## CaVO3 (R-3c, no. 167)
r²SCAN results
ΔHf: -3.00 eV per atom

## YCo2NiB (P4/mmm, no. 123)
HSE06 results
remark: doubtful: a missing or small moment may come from starting with too little spin, or none
stiffness matrix element C33: 357.4 GPa
stiffness matrix element C44: 53.52 GPa

## Mn3PtN antiperovskite
BEEF-vdW results
remark: not the ground state
mean density of states in a window of roughly ±0.2 eV centred on EF: 0.845 states/eV per atom
spin polarization near the Fermi level: 9.70 %
largest atomic spin magnetic moment: 3.264 μ_B

## Ti3S4Se2 (P3m1, no. 156)
rVV10 results
mean density of states in a window of roughly ±0.2 eV centred on EF: 0.249 states/eV per atom

## Sc4AsSe3 (Cmmm, no. 65), +2% biaxial strain in the (001) plane
PET-OMat-S (machine-learned potential) results
strain-induced change in total energy: 6.492 meV per atom
mean in-plane stress σ∥ (positive = tensile): 2.473 GPa

## half-Heusler HfCoBi (F-43m, no. 216)
r2SCAN+rVV10 results
conduction-band effective mass: 1.37 m_0

## CsAlSi (P6_3/mmc, no. 194)
PBEsol results
bulk elastic modulus: 32 GPa

## CaRu2S2O4 (C2, no. 5)
PBEsol+SOC results
magnetization M: 0.00 Bohr magnetons per atom

## ordered Mg0.5Zn0.5S (Pna2_1, no. 33), +1% biaxial strain in the (001) plane
PBEsol results
remark: without LO-TO splitting
highest phonon wavenumber at q = 0 (without LO–TO splitting): 352 cm^-1

## TlCdInI3Br3 (P1, no. 1)
optB88-vdW results
mixing energy relative to TlCdInBr6 and TlCdInI6 in the P312 structure: -2.655 meV per atom

## YPd2Sn (Fm-3m), at 2.5 GPa
r2SCAN+SOC results
mean atomic volume: 18.8 Å³ per atom
experimental value: YPd2Sn (Fm-3m) at ambient pressure: volume = 18.96 Å³/atom (diffraction)

## Sc4GaC2Sb (P-6m2, no. 187)
PBEsol results
stiffness matrix element C44: 56.78 GPa
ν (Hill average): 0.241
longitudinal wave speed cL in a polycrystal: 6.187 km/s
isotropic aggregate VS: 3.613 km/s
θD from the mean sound velocity: 462.8 K

## In7N3Sb4 (R3, no. 146), at 2 GPa
HSE06 results
mean density of states in a window of roughly ±0.4 eV centred on EF: 0.180 states/eV per atom

## TiNiCu2 (P4/nmm, no. 129)
MACE-MPA-0 (machine-learned potential) results
mean atomic volume: 12.9 Å³ per atom

## MgTlAlSeTe3 (P1, no. 1)
PBEsol results
lowest zone-centre optic mode frequency (negative when imaginary): 46.24 cm^-1

## WRh4 (I4/m)
AM05 results
mean atomic volume: 13.7 Å³ per atom

## Mg4CuZn (I422, no. 97)
PBEsol results
remark: doubtful
mean density of states in a window of roughly ±0.2 eV centred on EF: 0.302 states/eV per atom

## KNa2Bi (Fm-3m, no. 225), on the lattice of KNa2Sb
PBEsol results
Voigt–Reuss–Hill shear modulus: 15.02 GPa
Hill-averaged Young's modulus: 36.96 GPa
stiffness matrix element C11: 35.87 GPa
stiffness matrix element C12: 16.37 GPa
stiffness matrix element C44: 20.06 GPa
ν (Hill average): 0.231

## C3Ge2Si (Imm2)
PBEsol results
remark: doubtful: the gap is so narrow that the bands may be inverted
conduction-band effective mass: 0.34 m_0

## Sr3PtO4 (I4/mmm), on the lattice of Ba3PtO4
r²SCAN results
lowest zone-centre optic mode frequency (negative when imaginary): -118.8 cm^-1

## SrBe2PAs (I4mm, no. 107)
PBEsol results
stiffness matrix element C13: 36.72 GPa
stiffness matrix element C33: 121.5 GPa
stiffness matrix element C44: 24.22 GPa
ν (Hill average): 0.278
longitudinal wave speed cL in a polycrystal: 5.413 km/s
isotropic aggregate VS: 3.002 km/s

## ScAgSn2 (P4/mmm, no. 123)
PET-OMAD-S (machine-learned potential) results
mean atomic volume: 20.8 Å³ per atom

## NaAgAlF6 (C2, no. 5)
r²SCAN results
Na-site bond length averaged over the 6 nearest neighbours: 2.359 Å

## vanadium pentafluoride (Cc, no. 9), at 2 GPa
rVV10 results
remark: without LO-TO splitting
highest phonon wavenumber at q = 0 (without LO–TO splitting): 799 cm^-1